## zinc indium tin nitride ZnIn2SnN4 (Pmn21)
r²SCAN results
magnetic moment: 0.00 μB/atom

## lead tungsten oxide Pb2WO5 (C2/m)
r²SCAN results
electron DOS mass: 1.17 mₑ
smallest principal value of the conduction-band effective mass tensor: 0.67 mₑ
largest principal value of the conduction-band effective mass tensor: 2.20 mₑ
vertical energy gap from the conduction band edge to the next band up: 0.73 eV
density of states effective mass of holes m_dh: 4.32 mₑ
smallest principal effective mass of holes: 1.34 mₑ

## W-Mo-Pt compound W2MoPt (P21/m)
r²SCAN results
crystal density: 17.54 g/cm³
energy above the convex hull of competing phases: 50 meV atom⁻¹
energy of cohesion: 6.94 eV per atom
total density of states (TDOS) at E_F: 0.53 per eV per atom

## calcium magnesium silicide Ca3MgSi2 (Pmn21)
r2SCAN+rVV10 results
conduction-band effective mass: 0.37 mₑ

## Ca-Au-Cd compound CaAuCd (Pnma)
r²SCAN results
photon-energy span of the hyperbolic band: 0.00 eV
C*_ab: 4
CIE 1976 lightness (L*): 83
CIELAB a*: -4
b* component in CIE L*a*b* color space: -1
plasma energy (minimum over polarisation directions): 4.18 eV

## C6H6N4 (P-1)
HSE06+D3 results
volume: 9.7 Å3/atom

## Cs3Nb2Cl15 (P321)
r2SCAN+rVV10 results
crystal density: 2.76 g/cm³
energy above the convex hull of competing phases: 65 meV atom⁻¹
energy of cohesion: 3.47 eV per atom

## strontium zinc antimonide SrZnSb2 (P4/nmm)
r²SCAN results
volume: 28.0 Å3/atom
experiment: SrZnSb2 (Pnma): volume 28.08 Å³/atom (diffraction)